DFT results

With DFT-LDA, we obtain for ordered Si0.5Ge2.5N4 (Pm) (remark: doubtful: it includes the strain energy of another functional's geometry) an energy of formation of -0.60 eV/atom. With GGA-PBE, we obtain for FePt3 (Pmmm) a volume of 14.9 Å³/atom. As measured, FePt3 (Pm-3m) has a volume of 14.42 Å³/atom (diffraction). Calculations on Ru2Pt (C2/m) with GGA-PBEsol yield a volume of 13.9 Å³/atom. Calculations on the (111) surface of Cu2O (Pn-3m) (7.3 Å film) with DFT-LDA yield an electron affinity of 4.21 eV. In experiments on Cu2O (cuprite, Pn-3m), the electron affinity is 3.1 eV (300 K, approximate).